First-principles data

Compound, Space group, Case, expt., Theory, Remark, Result
hexagonal WSi2, P6222, -, -, DFT-r2SCAN, -, computed gap between filled and empty levels 0.148 eV
zincblende AlN(110) slab, -, d_slab = 18.6 Å, "AlN (P63mc): ionisation energy = 9.5 eV (air-exposed epitaxial film, unchanged after sputter and anneal, synchrotron ARUPS)", DFT-PBEsol, -, ionization energy 5.72 eV
Ir4ZnAlB4, C2/m, "(110) surface, 11.3 Å film", -, DFT-r2SCAN, -, surface energy 2.51 J/m2
InLi2Lu, "Fm-3m, cubic", -, -, DFT-PBE, -, density of states within about 0.2 eV of the Fermi level 0.221 states/eV per atom; mean Fermi velocity 4.025 10⁵ m/s
InVO3, Pnma, "(001) surface, 10.4 Å film", -, DFT-PBEsol, -, work function 3.93 eV
villiaumite (FNa), -, "(001) surface plane, d_slab = 13.9 Å", -, SCAN, doubtful: it includes the strain energy of another functional's geometry, surface energy 0.40 J/m2
Pb2ZrTiO6, P4/mmm, -, -, SevenNet-l3i5 (machine-learned potential), -, volume 13.7 Å³/atom
BaNb2O6Ta, "Amm2, orthorhombic", "neutral Nb interstitial (Nb_i), cell size N_atoms = 30", -, DFT (LDA), -, largest shift of a host atom 0.419 Å
Hf5N6Zr(100) slab, "C2/m, monoclinic", d_slab = 6.8 Å, -, DFT-r2SCAN, -, density of states within about 0.2 eV of the Fermi level 0.306 states/eV per atom
thortveitite-type Mg2As2O7, C2/m, "(110) surface, 10.3 Å film", -, DFT-PBE, "doubtful: the cells may differ in a second way, such as a distortion that only some of them made, so their differences needn't come from the stated change", surface energy 0.40 J/m2
AlGaO3, "Cm, monoclinic", "neutral vacant O site (VO) (next to 3 Al), 30 atoms per supercell, pure elements as reference", -, DFT-PBE, doubtful: it includes the strain energy of another functional's geometry, defect formation energy 6.37 eV
CrBr3, R-3, -, "optical gap = 1.68 eV (4.2 K, optical absorption)", DFT-HSE06, -, computed band gap 2.89 eV
ordered Rb0.4K0.6Cl(010) slab, "C2/m, monoclinic", d_slab = 5.3 Å, -, PBE0@PBE, -, computed smallest direct gap 6.198 eV
GeO6Si2, "C2, monoclinic", "substitutional Ga impurity at the Si site (GaSi), 12.5% Ga doping", -, DFT-PBE, -, computed widest gap near the Fermi level 4.210 eV; computed gap between filled and empty levels 0.041 eV
TaSnS2, P63/mmc, -, -, DFT-r2SCAN, "doubtful: the k-mesh, or the interpolation on it, may be too coarse", density of states within about 0.4 eV of the Fermi level 0.246 states/eV per atom
GaSnTe2(110) slab, "P4/mmm, tetragonal", d_slab = 6.1 Å, -, DFT-PBEsol, -, surface energy 0.19 J/m2